GW (G0W0 from r²SCAN) gives monoclinic ordered CuGaTe₁.₅S₀.₅ in C2, No. 5 a calculated energy gap of 1.48 eV.
HSE06 predicts that monoclinic PuCoCsCl₆ in P2₁, No. 4 has a calculated energy gap of 3.57 eV.
HSE06 predicts that β-iron monoselenide in P4/nmm, No. 129 has a calculated energy gap of 2.04 eV.
HSE06 gives triclinic VOIBr₂ in P1̄, No. 2 a calculated energy gap of 1.21 eV.
G0W0 from HSE06 gives sulvanite VCu₃S₄ (at the r2SCAN geometry) a calculated energy gap of 2.18 eV. Experiment gives it a band gap of 1.3 eV (infrared absorption edge).
HSE06 predicts that rhombohedral Be₂AgBaCl₈ in R3̄, No. 148 has a calculated energy gap of 0.65 eV.
r²SCAN+rVV10 predicts that monoclinic Mn₂Ba₄S₄I₅ in C2, No. 5 has a calculated energy gap of 0.39 eV.
GW (G0W0 from r²SCAN) predicts that hexagonal NiCaO₃ in P6₃mc, No. 186 has a calculated energy gap of 2.68 eV.
HSE06 predicts that monoclinic BiRb₂F₆ in P2₁/c, No. 14 has a calculated energy gap of 1.51 eV.
GW (G0W0 from HSE06) gives Cd3ZnO4 in P-43m a calculated energy gap of 1.95 eV. In the lab, Cd3ZnO4 (alloy, Fm-3m) shows an optical gap of 2.8 eV.
GW (G0W0 from r²SCAN) gives cubic U₃CaK₄O₁₂ in Im3̄m, No. 229 a calculated energy gap of 3.99 eV.
HSE06 gives Mn2BrCl5 in Amm2 a calculated energy gap of 0.67 eV.